{"compound": "B2NP (11-20)", "space_group": "P3m1, #156", "system": "7.2 Å thin film", "method": "HSE06@PBE", "computed smallest direct gap [eV]": 1.983}
{"compound": "Bi4S3Te3", "space_group": "C2/m", "system": "sheet, 2 layers", "method": "PBE+D3(BJ)", "mean distance to the nearest neighbour [Å]": 2.870, "height between the outermost atoms [Å]": 17.11, "mean spacing of the layers [Å]": 9.757}
{"compound": "zinc aluminum selenide (ZnAl2Se4)", "space_group": "Ama2, #40", "method": "PBEsol", "computed widest gap near the Fermi level [eV]": 1.477, "computed gap between filled and empty levels [eV]": 1.477, "expt.": "ZnAl2Se4 (I-4): band gap 3.5 eV (single crystal, 298 K)"}
{"compound": "rock-salt YN", "space_group": "Fm-3m", "system": "(001) surface, 4.9 Å film", "method": "LDA", "electron affinity [eV]": 2.72}
{"compound": "GaAlN2 (11-20)", "space_group": "P3m1, #156", "system": "7.9 Å thin film", "method": "HSE06@PBE", "computed smallest direct gap [eV]": 3.269}
{"compound": "Si5C3", "space_group": "Pm, #6", "system": "neutral Si-site vacancy (site 2 of 5), simulation box of 32 atoms", "method": "PBEsol", "density of states within about 0.4 eV of the Fermi level [states/eV per atom]": 0.193}
{"compound": "GeSi5C2", "space_group": "Pmm2, #25", "system": "neutral C-site vacancy (site 2 of 2), simulation box of 32 atoms", "method": "PBE", "mean outward shift of the defect site's first shell of neighbours [Å]": -0.128, "largest shift of a host atom [Å]": 0.802}
{"compound": "Pb4SSe2Te", "space_group": "Pmmm, #47", "method": "LDA", "remark": "doubtful", "shear modulus (Hill average) [GPa]": 33.20, "Young's modulus (Hill average) [GPa]": 83.64, "Poisson's ratio (Hill average)": 0.260, "longitudinal speed of sound in a polycrystal [km/s]": 3.445, "transverse speed of sound in a polycrystal [km/s]": 1.963, "elastic Debye temperature [K]": 214.9}
{"compound": "zirconium(IV) nitride (Zr3N4)", "space_group": "I-43d, #220", "method": "HSE06@PBE", "computed band gap [eV]": 2.73, "expt.": "Zr3N4 (cubic Th3P4 type, I-43d): band gap 1.6 eV (direct; spectroscopy combined with theory, soft X-ray spectroscopy)"}
{"compound": "2H-tungsten ditelluride", "system": "sheet, 4-layer", "method": "LDA", "electron affinity [eV]": 3.98}
{"compound": "PdIn2", "system": "(010) film, ~7 Å slab cut parallel to {100} of the tetragonal parent structure, with Sn occupying the outermost In sites", "method": "PBEsol", "mean distance to the nearest neighbour [Å]": 2.819, "height between the outermost atoms [Å]": 5.631, "distance from a replaced site to the nearest atom of the rest of the film [Å]": 2.971}
{"compound": "tetragonal zirconium trialuminide (100)", "system": "6.0 Å thin film", "method": "r²SCAN", "remark": "doubtful: it includes the strain energy of another functional's geometry", "surface energy [J/m²]": 1.84}
{"compound": "HfZrSi2O8", "space_group": "I-4m2, #119", "system": "neutral interstitial O, simulation box of 36 atoms", "method": "PBEsol", "largest shift of a host atom [Å]": 0.730}
{"compound": "VS2", "space_group": "P-3m1", "system": "sheet, 1 layer", "method": "LDA", "remark": "doubtful: it includes the strain energy of another functional's geometry", "formation energy [eV per atom]": -1.01}
{"compound": "ZrSn3Se8", "space_group": "P-3m1, #164", "system": "sheet, 1 ML", "method": "r2SCAN+D3(BJ)", "hole mass (harmonic mean over directions) [m_e]": 0.407}
{"compound": "TiGeSi (100)", "space_group": "Fdd2, #43", "system": "6.2 Å thin film", "method": "PBEsol", "work function [eV]": 4.08}
{"compound": "Li4NaAg3S4", "space_group": "P-43m, #215", "method": "PBE", "formation energy [eV per atom]": -0.79}
{"compound": "Zn10S6TeSe3", "space_group": "P1, #1", "method": "Stillinger-Weber (force field)", "volume [Å³ per atom]": 21.7}
{"compound": "Cs2PbGeCl6", "space_group": "Fm-3m, #225", "method": "PBE", "remark": "doubtful: the cell and its end members may not have kept one structure", "energy of mixing from CsGeCl3 and CsPbCl3 in the R3m structure [meV/atom]": 12.01}
{"compound": "rock-salt PbTe", "space_group": "Fm-3m", "method": "PBE", "volume [Å³ per atom]": 35.8, "expt.": "volume 33.90 Å³/atom (diffraction)"}
{"compound": "Nb2WCN2", "space_group": "P3m1, #156", "system": "neutral Nb-site vacancy (next to 3 C and 3 N), simulation box of 24 atoms", "method": "r²SCAN", "density of states within about 0.4 eV of the Fermi level [states/eV per atom]": 0.195}
{"compound": "Sn2GeSeTe2 (11-20)", "space_group": "P3m1, #156", "system": "4.3 Å thin film", "method": "revPBE", "remark": "doubtful: it includes the strain energy of another functional's geometry", "surface energy [J/m²]": 0.05}
{"compound": "Fe2Co3Ni3", "space_group": "P-4m2", "method": "revTPSS", "density of states within about 0.4 eV of the Fermi level [states/eV per atom]": 0.785, "spin polarisation near the Fermi level [%]": -55.37, "largest spin moment on one atom [μB]": 2.798}
{"compound": "InGa2Al2P5", "space_group": "R3m, #160", "method": "vdW-DF2", "hole mass (harmonic mean over directions) [m_e]": 0.317}